In4Te2SeS (#8), 2D sheet, 1 layer; r2SCAN+D3(BJ); computed smallest direct gap: 1.410 eV
MoSSe (#164), 2D sheet, 3 layers; HSE06@PBE; computed smallest direct gap: 2.233 eV
InGaSTe (Pmn21); DFT (LDA); computed smallest direct gap: 0.963 eV
InGaP2 (#156), (11-20) facet, 4.0 Å film; DFT-PBEsol; computed smallest direct gap: 1.892 eV; vs measured: bulk Ga0.5In0.5P (alloy, F-43m): band gap 1.9 eV (298 K, direct, random alloy (disordered Ga/In))
KNa2AuO2 (#58), (001) facet, 4.0 Å film; HSE06@PBE; computed smallest direct gap: 2.635 eV
β-TaNO (P21/c), (001) surface, 5.2 Å film; DFT-PBEsol; computed smallest direct gap: 1.839 eV; vs measured: bulk TaNO (P21/c): smallest direct gap 2.67 eV (powder, optical)
SnSiO4 (C2221), (110) surface, 15.8 Å film; PBE0@PBE; computed smallest direct gap: 5.219 eV
β-Ge3N4, (0001) facet, 4.6 Å film; DFT-PBE; computed smallest direct gap: 0.501 eV
LaBO3, (010) thin film, about 8 Å thick, with Se for the outermost O; DFT-r2SCAN; computed smallest direct gap: 1.945 eV
KAlF4 (#119), (100) facet, 11.0 Å film; HSE06@PBE; computed smallest direct gap: 8.304 eV
2H-WTe2 (P63/mmc); HSE06@PBE; computed smallest direct gap: 1.527 eV
Bi3SbTe6 (Cm), sheet, 2 layers; DFT (LDA); computed smallest direct gap: 0.482 eV
zincblende CdO; r2SCAN+D4 (remark: doubtful: the gap is so narrow that the bands may be crossed or inverted); computed smallest direct gap: 0.043 eV; vs measured: CdO (Fm-3m): smallest direct gap 2.26 eV (polycrystal, optical, degenerate n-type, annealed at 900 C, Burstein-shifted, photocurrent spectroscopy)
KNaTe (Pnma), (001) surface, 14.1 Å film; HSE06@PBE; computed smallest direct gap: 2.494 eV
Ga2AlSb3 (#156), (11-20) facet, 8.8 Å film; HSE06@PBE; computed smallest direct gap: 1.507 eV
LuGaO3 (#12), (001) facet, 6.0 Å film; DFT-r2SCAN; computed smallest direct gap: 2.554 eV